Simulation summary

At the PBE0 level, AgVO2(IO3)2 (Pccn) shows a calculated electronic band gap of 3.80 eV.
At the LC-ωPBE level, KEuPSe4 (P2_1/m, #11) (geometry optimized at the r²SCAN+rVV10 level) shows a calculated electronic band gap of 6.64 eV. In experiments on it, the optical gap is 1.88 eV (at an unstated temperature).
According to r²SCAN+D4, delafossite CuGaO2 (R-3m) has an ω_max(Γ) with LO-TO splitting of 764 1/cm.
At the revPBE level, bixbyite In2O3 (Ia-3) (remark: of the electrons alone, at long wavelengths) shows a refractive index of 2.25 and a linear birefringence of 0.000. In the lab, it shows a refractive index of 2.0778 (at 643.8 nm, minimum-deviation prism).
At the LDA level, Ti3SiC2 (P63/mmc) shows a longitudinal sound velocity of 9.37 km s⁻¹, a transverse sound velocity of 5.73 km s⁻¹ and a Debye temperature of 835 K. Measurements on it find a longitudinal speed of sound of 9100 m/s (312 MAX phase), a transverse speed of sound of 5.61 km/s (polycrystal) and a Debye temperature of 784 K (312 MAX phase, from elastic constants).
According to vdW-DF-cx, CeRu2Si2 (I4/mmm, #139) has an elastic stiffness c33 of 242 GPa, an elastic stiffness c44 of 75.2 GPa and an elastic stiffness c66 of 120 GPa. In the lab, it shows a C33 of 121.5 GPa (tetragonal ThCr2Si2-type, 300 K, elastic constants reported in earlier work).
At the r²SCAN+rVV10 level, ZrAu2 (I4/mmm, #139) shows an atomic volume of 18.5 Å3/atom.
At the GGA-PBE level, HoAu2 (I4/mmm, #139) shows a lattice parameter a of 3.729 Å and a lattice parameter c of 9.038 Å. Experimentally, it has a = 3.676, c = 8.934 Å (CaC2 type).
According to r²SCAN+rVV10, cubic barium stannate (Pm-3m, #221) has an isotropic shear modulus of 106 GPa, a Young's modulus of a randomly oriented polycrystal of 261 GPa, a Poisson's ratio of a randomly oriented polycrystal of 0.235, an elastic stiffness c11 of 304 GPa, an elastic stiffness c12 of 93.7 GPa and an elastic stiffness c13 of 93.7 GPa. As measured, BaSnO3 (Pm-3m) has a shear modulus of 99.9 GPa (cubic, ceramic), a Young's modulus of 244 GPa (cubic, ceramic, 298 K, about 95% dense) and a Poisson's ratio of 0.22 (cubic, ceramic).
At the vdW-DF2 level, rhombohedral titanium trifluoride (R-3c, #167) shows a net magnetic moment μ of 0.25 Bohr magnetons per atom.
According to GGA-PBEsol, chalcopyrite zinc germanium phosphide (remark: of the electrons alone, at long wavelengths) has a refractive index of 3.51 and a linear birefringence of 0.0448. Experiment gives it a refractive index of 3.14 (at 2300 nm) and a size of the birefringence of 0.0397 (single crystal, long-infrared value).
According to revPBE, Cs3Cu2I5 (Pnma, #62) (remark: it relaxed far from the starting structure) has a lattice parameter a of 10.920 Å, a b-axis length of 12.097 Å and a lattice parameter c of 15.711 Å. Experiment gives it a = 10.147, b = 11.675, c = 14.386 Å (diffraction, on the paper's own axes).
At the revTPSS level, Ni2MnIn (Fm-3m, #225) shows a net magnetic moment μ of 1.09 Bohr magnetons per atom. In the lab, it shows a saturation moment per atom of 1.1 μB.
At the B3LYP level, tetragonal KN3 (I4/mcm) shows an ε_∞ of 2.36. In experiments on KN3 (I4/mcm), the electronic permittivity is 2.3.
At the r²SCAN0 level, Ga4SnSe7 (Pc, #7) shows a calculated smallest direct gap of 3.63 eV. Experimentally, it has a band gap of 2.55 eV.
At the CAM-B3LYP level, SrGa2S4 (Fddd) (on the r2SCAN structure) shows a calculated smallest direct gap of 6.77 eV.
At the optB86b-vdW level, Ba2YInTe5 (Cmc2_1, #36) shows a formation energy of -1.35 eV atom⁻¹.
At the PBE0 level, Ca2MgSi2O7 (P-421m) shows an isotropic shear modulus of 36.7 GPa, a Young's modulus of a randomly oriented polycrystal of 97.4 GPa, a Poisson's ratio of a randomly oriented polycrystal of 0.327, an elastic stiffness c11 of 152 GPa, an elastic stiffness c12 of 90.9 GPa and an elastic stiffness c13 of 50.8 GPa. As measured, it has a C11 of 175 GPa (295 K, piezoelectric resonance) and a C13 of 66 GPa (295 K, piezoelectric resonance).
According to HSE06+D3, europium iron garnet (Eu3Fe5O12) has a lattice parameter a of 12.402 Å. In the lab, it shows a = 12.497 Å (diffraction).
According to HSEsol, GdPdBi (F-43m, #216) has a lattice parameter a of 6.651 Å. Experiment gives it a = 6.68 Å (single crystal, XRD on crystal facets).
At the BLYP level, SmAlO3 (Pnma) shows an elastic stiffness c33 of 347 GPa, an elastic stiffness c44 of 130 GPa and an elastic stiffness c66 of 140 GPa.
According to AM05, GdIn3 (Pm-3m, #221) has a lattice parameter a of 4.589 Å. Measurements on it find a = 4.606 Å (powder, 297 K, X-ray diffraction).
According to HSE, zinc-blende aluminum antimonide (geometry optimized at the r²SCAN+rVV10 level) (remark: on the structure from r²SCAN+rVV10) has an ε_∞ of 9.95. When it is measured, the electronic permittivity is 10.24 (300 K).
At the optB88-vdW level, Gd4GaSbS9 (Aea2, #41) shows a spin magnetic moment of Gd of 6.88 Bohr magnetons.